We ran band alignment in G0W0 (on r2SCAN's bands) on the Ge3As2Te6(0001) surface (R-3m, no. 166) and found that its G0W0 ionization potential is 4.88 eV and its electron affinity χ of the lowest-energy surface from G_0W_0 is 4.61 eV. We ran band alignment in G0W0 (on r2SCAN's bands) on the Mg2HgTe3(010) surface (Cc, no. 9) and found that its G0W0 ionization potential is 6.74 eV and its G0W0 electron affinity is 4.21 eV. We ran G0W0 from r2SCAN, with the vacuum from r2SCAN on the tetragonal LaVO4(100) surface (I41/amd, no. 141) and found that its G0W0 ionization potential is 8.62 eV and its G0W0 electron affinity is 3.40 eV. When the ScSbS3(001) surface (Pnma, no. 62) is calculated with band alignment in G0W0 (on r2SCAN's bands), the G0W0 ionization potential is 6.78 eV and the electron affinity χ of the lowest-energy surface from G_0W_0 is 4.46 eV. When the GeS2-II(110) surface is calculated with band alignment in G0W0 (on r2SCAN's bands), the G0W0 ionization potential is 7.53 eV and the electron affinity χ of the lowest-energy surface from G_0W_0 is 3.45 eV. We ran band alignment in G0W0 (on r2SCAN's bands) on the (100) surface of CaTa2O6 (Pm-3) (remark: the crystal distorts in a learned potential) and found that its G0W0 ionization potential is 8.13 eV and its electron affinity χ of the lowest-energy surface from G_0W_0 is 3.72 eV. When the (110) surface of Al4CON2 (I-42m) is calculated with band alignment in G0W0 (on r2SCAN's bands) (remark: from the mean of two faces 0.6 eV apart), the G0W0 ionization potential is 6.77 eV and the electron affinity χ of the lowest-energy surface from G_0W_0 is 3.08 eV. When the chalcopyrite LiAlTe2(101) surface is calculated with band alignment in G0W0 (on r2SCAN's bands) (remark: from the mean of two faces 0.9 eV apart; about 0.3 eV more on a face of like energy), the G0W0 ionization potential is 6.61 eV and the electron affinity χ of the lowest-energy surface from G_0W_0 is 2.87 eV. When the (0001) surface of MoTe2 (P63/mmc) is measured, the ionisation energy is 4.9 eV ((0001) face, photoemission). When MoTe2 (P63/mmc) is measured, the electron affinity is 4.14 eV (film, 5.6 nm, UPS valence edge combined with the Tauc gap). When the (0001) surface of 2H-MoTe2 (P63/mmc) is calculated with band alignment in G0W0 (on r2SCAN's bands), the G0W0 ionization potential is 5.32 eV and the electron affinity χ of the lowest-energy surface from G_0W_0 is 4.26 eV. We ran band alignment in G0W0 (on r2SCAN's bands) on the (001) surface of CaPr2Te4 (I-42d) (remark: about 0.5 eV less on a face of like energy; 4f levels left out) and found that its G0W0 ionization potential is 5.39 eV, its G0W0 electron affinity is 3.25 eV, its G0W0 valence band offset (hole barrier) from rutile TiO2 is -2.78 eV and its lowest carrier injection barrier from rutile-phase TiO2 in one-shot GW is -2.78 eV. When the (001) surface of RbAlSi3O8 (P-1) is calculated with band alignment in G0W0 (on r2SCAN's bands), the G0W0 ionization potential is 9.37 eV and the G0W0 electron affinity is 0.70 eV. When the BaC4O4(100) surface (I4/mcm, no. 140) is calculated with band alignment in G0W0 (on r2SCAN's bands), the G0W0 ionization potential is 7.16 eV and the electron affinity χ of the lowest-energy surface from G_0W_0 is 1.60 eV. We ran band alignment in G0W0 (on r2SCAN's bands) on the beta-ZnMoO4(010) surface and found that its G0W0 ionization potential is 8.13 eV and its electron affinity χ of the lowest-energy surface from G_0W_0 is 4.50 eV. When PbS (Fm-3m) is measured, the ionisation energy is 5 eV (photoemission threshold) and the electron affinity is 4.6 eV (300 K). When the (100) surface of galena (PbS) (Fm-3m, no. 225) is calculated with band alignment in G0W0 (on r2SCAN's bands), the G0W0 ionization potential is 4.83 eV and the electron affinity χ of the lowest-energy surface from G_0W_0 is 3.91 eV. When the Ca3Ti2O7(001) surface (I4/mmm, no. 139) (atoms: as cut) is calculated with band alignment in G0W0 (on r2SCAN's bands) (remark: from the mean of two faces 2.6 eV apart), the G0W0 ionization potential is 5.60 eV and the G0W0 electron affinity is 1.69 eV. When the (001) surface of Bi4TeS5 (C2/m) is calculated with band alignment in G0W0 (on r2SCAN's bands), the G0W0 ionization potential is 6.39 eV and the electron affinity χ of the lowest-energy surface from G_0W_0 is 5.33 eV. When the (10-1) surface of CdAsO2Cl (P21/m) is calculated with band alignment in G0W0 (on r2SCAN's bands) (remark: about 1.4 eV more on a face of like energy; the crystal distorts in a learned potential), the G0W0 ionization potential is 6.85 eV and the electron affinity χ of the lowest-energy surface from G_0W_0 is 2.31 eV. We ran band alignment in G0W0 (on r2SCAN's bands) on the Sm3SbO3(100) surface (C2/m, no. 12) (remark: 4f levels left out) and found that its G0W0 ionization potential is 3.43 eV, its G0W0 electron affinity is 1.94 eV, its hole barrier height from Si (G0W0, most stable facet) is -2.51 eV, its quasiparticle barrier height min(Φ_e, Φ_h) from Si at the G_0W_0 level is -2.51 eV and its G0W0 conduction band offset at the most stable surface relative to silicon is 2.68 eV. We ran band alignment in G0W0 (on r2SCAN's bands) on the InSbSe(010) surface (Pnma, no. 62) (atoms: as cut) and found that its G0W0 ionization potential is 5.57 eV and its G0W0 electron affinity is 4.37 eV. We ran band alignment in G0W0 (on r2SCAN's bands) on the ScGa3N4(11-1) surface (Cm, no. 8) (remark: from the mean of two faces 2.2 eV apart) and found that its G0W0 ionization potential is 6.26 eV and its G0W0 electron affinity is 2.71 eV. When the (100) surface of InSbS (C2/m) is calculated with band alignment in G0W0 (on r2SCAN's bands), the G0W0 ionization potential is 5.76 eV and the electron affinity χ of the lowest-energy surface from G_0W_0 is 4.27 eV. As measured, the (10-10) surface of GaN (P63mc) has an electron affinity of 4.06 eV ((10-10) face, scanning tunnelling spectroscopy in vacuum). As measured, GaN (P63mc) has an ionisation energy of 7.5 eV (p-type; sum of electron affinity and band gap). When the hexagonal GaN(10-10) surface is calculated with G0W0 from r2SCAN, with the vacuum from r2SCAN, the G0W0 ionization potential is 6.97 eV and the G0W0 electron affinity is 3.47 eV. When the (110) surface of MgS (F-43m) (atoms: as cut) is calculated with band alignment in G0W0 (on r2SCAN's bands), the G0W0 ionization potential is 7.07 eV and the G0W0 electron affinity is 1.47 eV. When the La3AlO6(010) surface (Cmc21, no. 36) is calculated with band alignment in G0W0 (on r2SCAN's bands), the G0W0 ionization potential is 6.78 eV and the G0W0 electron affinity is -0.09 eV. When the (001) surface of Zn2(BO3)(OH) (P21) is calculated with band alignment in G0W0 (on r2SCAN's bands) (remark: about 1.3 eV less on a face of like energy), the G0W0 ionization potential is 9.02 eV and the G0W0 electron affinity is 2.80 eV. We ran band alignment in G0W0 (on r2SCAN's bands) on the (11-20) surface of Bi6WO12 (R-3) and found that its G0W0 ionization potential is 5.48 eV, its G0W0 electron affinity is 2.03 eV, its CBM energy above the H⁺/H₂ redox level at pH 7 (G₀W₀) is 2.00 eV, its E(O2/H2O) − E_VBM (G0W0, pH 7) is 0.22 eV and its G₀W₀ minimum band-edge margin for overall water splitting at neutral pH on the lowest-energy surface is 0.22 eV. When the (010) surface of Ag2ZnSiS4 (Pc) (atoms: as cut) is calculated with band alignment in G0W0 (on r2SCAN's bands), the G0W0 ionization potential is 6.37 eV and the G0W0 electron affinity is 3.24 eV. We ran band alignment in G0W0 (on r2SCAN's bands) on the HgCdO2(11-1) surface (C2/m, no. 12) and found that its G0W0 ionization potential is 6.26 eV. We ran band alignment in G0W0 (on r2SCAN's bands) on the Pr3TaO4Br6(10-10) surface (P63/m, no. 176) (remark: 4f levels left out) and found that its G0W0 ionization potential is 9.33 eV and its electron affinity χ of the lowest-energy surface from G_0W_0 is 4.10 eV. When the MgGa2SnN4(110) surface (I-42m, no. 121) is calculated with band alignment in G0W0 (on r2SCAN's bands) (remark: from the mean of two faces 1.2 eV apart), the G0W0 ionization potential is 6.73 eV, the G0W0 electron affinity is 4.07 eV, the CBM energy above the H⁺/H₂ redox level at pH 7 (G₀W₀) is -0.04 eV, the E(O2/H2O) − E_VBM (G0W0, pH 7) is 1.47 eV and the G₀W₀ minimum band-edge margin for overall water splitting at neutral pH on the lowest-energy surface is -0.04 eV. We ran G0W0 from r2SCAN, with the vacuum from r2SCAN on the SrAu2F8(101) surface (I422, no. 97) and found that its G0W0 ionization potential is 11.50 eV and its G0W0 electron affinity is 4.96 eV. We ran band alignment in G0W0 (on r2SCAN's bands) on the BaPbO2(001) surface (C2/c, no. 15) (atoms: as cut, against: Si) and found that its G0W0 ionization potential is 4.63 eV, its G0W0 electron affinity is 1.74 eV, its E_c − E_c(Si) at the G_0W_0 level is 2.88 eV, its E_v(Si) − E_v at the G_0W_0 level is -1.31 eV and its quasiparticle barrier height min(Φ_e, Φ_h) from Si at the G_0W_0 level is -1.31 eV.